Calculations on MnFePt4Ga2 (space group P4/mmm, No. 123) with HSE06 (remark: doubtful: it includes the strain energy of another functional's geometry) yield a ΔH_f of -0.75 eV per atom.
Calculations on Ti3MoSi4 (space group Pmmm) (+1.5% biaxial strain in the (001) plane) with r2SCAN yield a volume of 14.6 Å³ per atom.
With HSE06+D3, we obtain for AsS3F (space group Pc, No. 7) (remark: doubtful) an electron band mass of 1.05 m_e.
With PBEsol, we obtain for ZrCu4Zn (space group F-43m, No. 216) a ΔH_f of -0.18 eV per atom.
With PBEsol, we obtain for La6UO12 (space group R-3) (+1.5% biaxial strain in the (0001) plane) a volume of 16.5 Å³ per atom. Measurements on unstrained La6UO12 (R-3) find a volume of 16.62 Å³/atom (diffraction).
Calculations on SrWF6 (space group Fm-3m, No. 225) (Fm-3m starting geometry) with PET-MAD-S 1.6 (machine-learned potential) yield a lowest optical-branch frequency at the BZ center (negative for an imaginary mode) of 59.64 1/cm.
With LDA, we obtain for Ti9Al3C2N (space group P-3m1, No. 164) (-3.6% biaxial strain parallel to (10-10)) a calculated bandgap energy of 0.00 eV.
With rSCAN, we obtain for TaPt2 (space group Immm, No. 71) (remark: doubtful: it includes the strain energy of another functional's geometry) a ΔH_f of -0.79 eV per atom.